Computed values

According to DFT (PBE), rhombohedral ordered KCl0.5Br0.5 (space group R-3m) (under biaxial strain of +1.5% in the (0001) plane) has a computed band gap of 4.7 eV.

As measured, Se (hexagonal selenium, P3121) at ambient pressure has a band gap of 1.8 eV (quoted experimental value). At the DFT-LDA level, trigonal selenium (1 GPa) shows a computed band gap of 0.8 eV.